First-principles data

Ba3SiO5 (space group P-43m) was studied in HSE06, where its V/N equals 18.3 Å3/atom. As measured, Ba3SiO5 (I4/mcm) has a volume of 16.62 Å³/atom (diffraction).
CoPt3O6 (space group Cmmm) was studied in GGA-PBEsol (remark: not the ground state), where its V/N equals 11.0 Å3/atom.
W4Ru (space group I4/mmm) was studied in r²SCAN, where its V/N equals 15.5 Å3/atom.
Hf2Ti3VN6 (space group P-3m1) was studied in GGA-PBEsol, where its V/N equals 9.9 Å3/atom.
Within MACE-MPA-0 (machine-learned potential), Lu3O4Br (space group P4/mmm) is found to have a V/N of 16.0 Å3/atom.
Within MACE-MPA-0 (machine-learned potential), Sr2Cu3Ge (space group R-3m) is found to have a V/N of 20.5 Å3/atom.
Rh4Ni (space group I4/m) (at 5 GPa) was studied in r²SCAN, where its V/N equals 12.9 Å3/atom.
Within HSE06, rock-salt AlSb (space group Fm-3m) is found to have a V/N of 23.2 Å3/atom. When AlSb (F-43m) is measured, the volume is 28.86 Å³/atom (diffraction).
Within GGA-PBEsol, GaAl5N5P (space group P3m1) (+3% biaxial strain in the (0001) plane) is found to have a V/N of 12.2 Å3/atom.
LuMo5 (space group P4/mmm) was studied in TM, where its V/N equals 16.9 Å3/atom.
Pd3Ag (space group R-3m) was studied in EAM (force field), where its V/N equals 15.2 Å3/atom.
Within MACE-MPA-0+D3(BJ) (machine-learned potential), CsLaTe2 (space group R3m) is found to have a V/N of 42.7 Å3/atom.
Within SevenNet-0 (machine-learned potential), Zn2ZrO4 (space group Imma) is found to have a V/N of 12.3 Å3/atom.
LiHfIrGe (space group F-43m) was studied in PET-MAD-S 1.6 (machine-learned potential), where its V/N equals 15.2 Å3/atom.
Mg2Ga2S2Se3 (space group P-3m1) was studied in r²SCAN+D3(BJ), where its V/N equals 21.9 Å3/atom.
ZrSnO4 (space group C2/c) was studied in GGA-PBEsol, where its V/N equals 11.4 Å3/atom.